Calculated properties

We ran DFT (PBEsol) on wurtzite ZnO (space group P63mc) (+1.5% uniaxial strain along [0001]) and found that its volume per atom is 11.8 Å3/atom. As measured, unstrained ZnO (P63mc) has a volume of 11.90 Å³/atom (293 K, diffraction).
When I1 Na1 (space group Fm-3m, No. 225) (at p = 1.5 GPa) is calculated with HSE06@PBE, the calculated energy gap is 4.90 eV. Experimentally, I1 Na1 (Fm-3m) at ambient pressure has a band gap of 5.89 eV.
When zinc-blende GaP is calculated with DFT (PBE), the electron effective mass is 0.31 m_e. Experiment gives GaP (F-43m) an electron mass of 0.25 m_e (n-type, cyclotron mass, B along [100], pulsed-field cyclotron resonance).
We ran r2SCAN meta-GGA on V2CN (space group P-6m2) and found that its resistivity–mean free path product in the basal plane is 14.60 10⁻¹⁶ Ω m² and its ρλ along the c-axis is 4.190 10⁻¹⁶ Ω m².
When ordered Sc0.5In0.5N (space group P3m1, No. 156) (-1% (0001) biaxial strain) is calculated with DFT-LDA, the volume per atom is 14.4 Å3/atom.
When B2 TiOs (space group Pm-3m) is calculated with DFT-LDA, the heat of formation is -0.74 eV atom⁻¹.
When Be2 Mg1 N2 (space group P-3m1, No. 164) (at p = 3 GPa) is calculated with HSE06@PBE, the calculated minimum vertical band gap is 6.705 eV.
We ran DFT (PBE) on CuAu-ordered AlGaAs2 (space group P-4m2) and found that its highest zone-center phonon frequency of the computed cell is 358.4 cm-1 and its ΔH_mix relative to GaAs (F-43m) and AlAs (F-43m) is 2.971 meV atom⁻¹.
When Ca3NSb (space group Pm-3m) (+1.6% uniaxial strain along [001], other dimensions held) is calculated with DFT-LDA, the calculated minimum vertical band gap is 0.204 eV.
We ran r2SCAN meta-GGA on Cu1 Ru3 (space group P-6m2, No. 187) and found that its lowest zone-center optical phonon frequency (negative if imaginary) is 100.9 cm-1, its ρ_ab (phonon-limited, 300 K) is 9.069 micro-ohm cm, its phonon contribution to the c-axis resistivity at 300 K is 14.29 micro-ohm cm, its electron-phonon coupling strength λ is 0.390 and its electron mean free path λ (300 K) is 7.045 nm.
When Be1 Mg3 (space group P6_3/mmc, No. 194) is calculated with DFT (PBE), the heat of formation is 0.25 eV atom⁻¹.
We ran DFT (PBEsol) on Ga1 In1 N3 Sc1 (space group P3m1, No. 156) (remark: without LO-TO splitting) and found that its highest optical phonon frequency at Γ is 619 cm-1.